Computed values

GeSnSe4 in Imma by MS2 (remark: doubtful) => density of states within about 0.4 eV of the Fermi level 0.156 states/eV per atom
LaMn4In8 in I4/mmm by GGA-PBE => density of states within about 0.4 eV of the Fermi level 0.670 states/eV per atom, spin polarisation near the Fermi level -35.98 %, largest spin moment on one atom 2.828 μB
Co4NiSi10 in I4/m, -1.5% biaxial strain in the (001) plane by GGA-PBEsol => density of states within about 0.4 eV of the Fermi level 0.276 states/eV per atom, energy relative to the unstrained cell 3.856 meV/atom, mean in-plane stress, positive in tension -3.384 GPa
Zr5VN6 in C2/m by GGA-PBE => density of states within about 0.4 eV of the Fermi level 0.363 states/eV per atom, spin polarisation near the Fermi level 9.01 %, largest spin moment on one atom 1.458 μB
Mo3VS7Se in Cm, [001]–[010] shear strain: +1.12% by PBE+D3(BJ) (remark: doubtful) => density of states within about 0.4 eV of the Fermi level 0.257 states/eV per atom
TlFeO3 in R-3c by r²SCAN => density of states within about 0.4 eV of the Fermi level 0.154 states/eV per atom, spin polarisation near the Fermi level -7.32 %, largest spin moment on one atom 4.170 μB
NbTaSi4 in Pmma by DFT-LDA => density of states within about 0.4 eV of the Fermi level 0.389 states/eV per atom
VW4Si10 in I4/mmm by GGA-PBE => density of states within about 0.4 eV of the Fermi level 0.214 states/eV per atom
Hf4Ti2C3N3 in Pm, [001]–[010] shear strain: +6.75% by GGA-PBE => density of states within about 0.4 eV of the Fermi level 0.269 states/eV per atom, energy relative to the unstrained cell 29.75 meV/atom, shear stress 12.23 GPa
CuNiSe2 in P3m1 by GGA-PBEsol => density of states within about 0.4 eV of the Fermi level 0.535 states/eV per atom
Hf2Ti5IrSi8 in Pm, (010)-plane biaxial strain: +2.4% by r²SCAN => density of states within about 0.4 eV of the Fermi level 0.466 states/eV per atom, energy relative to the unstrained cell 13.85 meV/atom, mean in-plane stress, positive in tension 5.885 GPa
NbZr2TiO8 in C2/m by r²SCAN (remark: doubtful) => density of states within about 0.4 eV of the Fermi level 0.269 states/eV per atom, spin polarisation near the Fermi level 77.56 %
Ge8Si7C in Cm, -2.4% uniaxial strain along [001] by GFN1-xTB (tight binding) => density of states within about 0.4 eV of the Fermi level 0.093 states/eV per atom, energy relative to the unstrained cell 4.330 meV/atom, uniaxial stress, positive in tension -2.626 GPa
LiMn4O8 in R-3m, under uniaxial strain of +2% in the [0001] direction by DFT-LDA (remark: doubtful) => density of states within about 0.4 eV of the Fermi level 0.320 states/eV per atom, spin polarisation near the Fermi level -97.70 %
TaZrN2 in P-6 by GGA-PBE => density of states within about 0.4 eV of the Fermi level 0.406 states/eV per atom
WRe2SnTe8 in Pm, external pressure of 6 GPa by DFT-LDA => density of states within about 0.4 eV of the Fermi level 0.538 states/eV per atom
RbTe2Se6 in R-3m, at 1 GPa by GGA-PBEsol => density of states within about 0.4 eV of the Fermi level 0.508 states/eV per atom
TaNbC2 in P-6, in the TaNbN2 lattice by r²SCAN => density of states within about 0.4 eV of the Fermi level 0.473 states/eV per atom
TaMo3S6Se2 in Pm, -1% biaxial strain in the (001) plane by GFN1-xTB (tight binding) => density of states within about 0.4 eV of the Fermi level 0.344 states/eV per atom
Co2Ge in Pnma, +2% biaxial strain parallel to (010), zero out-of-plane strain by GGA-PBE => density of states within about 0.4 eV of the Fermi level 1.026 states/eV per atom, spin polarisation near the Fermi level -30.94 %, largest spin moment on one atom 0.771 μB
Au4In5Ga3 in P-43m by r²SCAN => density of states within about 0.4 eV of the Fermi level 0.315 states/eV per atom
YCo3 in R-3m by r²SCAN => density of states within about 0.4 eV of the Fermi level 1.024 states/eV per atom, spin polarisation near the Fermi level -65.80 %, largest spin moment on one atom 1.678 μB; vs experimental value: ordered moment 0.4 μB (single crystal, for Co, polarised neutron diffraction)
PtPdTe2Se2 in P3m1, +3% uniaxial strain along [11-20], other dimensions held by GGA-PBEsol => density of states within about 0.4 eV of the Fermi level 0.380 states/eV per atom, energy relative to the unstrained cell 9.057 meV/atom, uniaxial stress, positive in tension 4.410 GPa
Ti2Pt3Se10 in P-3m1, (0001)-plane biaxial strain: +2.4% by PBE+D3(BJ) (remark: doubtful) => density of states within about 0.4 eV of the Fermi level 0.324 states/eV per atom